First-principles data

HSE06@PBE run on H₄MgZnO₄ in C2/m, no. 12, uniaxially strained by -0.75% along [010] finished: theoretical minimum direct energy gap = 5.367 eV
RPBE run on Mg2TiSiO6 in R3, -3% uniaxial strain along [1-100] finished: theoretical minimum direct energy gap = 3.353 eV
r2SCAN+rVV10 run on AlB₃As₄ in P-6m2, no. 187 finished: theoretical minimum direct energy gap = 0.813 eV
r2SCAN run on LiBiTiSnO₆ in R3, no. 146 finished: theoretical minimum direct energy gap = 2.616 eV
r2SCAN+rVV10 run on Ga5AlSb6 in P3m1, at 4.5 GPa finished: theoretical minimum direct energy gap = 0.829 eV
GW (G0W0@PBEsol) run on Cu₂GaAlO₄ in P-3m1, no. 164 finished: theoretical minimum direct energy gap = 3.524 eV
GW (G0W0@PBE) run on Pb₂SSe in P4/nmm, no. 129 finished: theoretical minimum direct energy gap = 0.566 eV [experiment: PbS0.5Se0.5 (alloy, Fm-3m): band gap 0.33 eV (300 K)]
PBE run on Sc₃AlN₄ in Pm, no. 6 finished: theoretical minimum direct energy gap = 1.676 eV